Computed values

Calculations on Cd2ZnSe3 (cadmium zinc selenide) (Pnma) with r2SCAN+rVV10 yield a modulus of rigidity of 16 GPa and a Young's modulus of elasticity of 43 GPa. With G₀W₀@r2SCAN, we obtain for NaSbS2 (R-3) (start: r²SCAN) a smallest direct energy gap from single-shot GW with r²SCAN orbitals and eigenvalues of 3.18 eV and a smallest vertical gap minus band gap by single-shot GW on r2SCAN orbitals of 0.20 eV. As measured, NaSbS2 (alloy, Fm-3m) has a smallest direct gap of 2.0 eV (film, optical absorption). With DFT (r2SCAN), we obtain for the (0 2 1) surface of TiTaFeCoAs2 (Pmm2) (no spin) (remark: may be polar) a surface energy per unit area of 2.35 J/m^2. With the study of adsorption in HSE06+D4 (starting from r2SCAN's structures), we obtain for the (11-2) surface of La2MgMnO6 (P21/c) (slab: large) a HSE06-D4 adsorption energy of OH of 1.05 eV. Calculations on Nd6O7Se2 (P-3m1) with hybrid DFT (HSE06) (remark: 4f levels left out) yield a computed E_gap of 3.17 eV. With r2SCAN+rVV10, we obtain for ThSe2 (P-3m1) a cell volume per atom of 33.3 A^3/atom. Experiment gives ThSe2 (Pnma) a volume of 25.41 Å³/atom (diffraction). Calculations on the O self-interstitial in BaSr11Fe8O24 (barium strontium iron oxide) (C2/m) with DFT (r2SCAN) (remark: may include the filling of a band) yield an O–host binding energy for a single guest atom of 1.20 eV. Calculations on plumbic oxide (PbO2) (Pbca) with hybrid DFT (HSE06) yield a computed direct gap E_g^dir of 0.38 eV.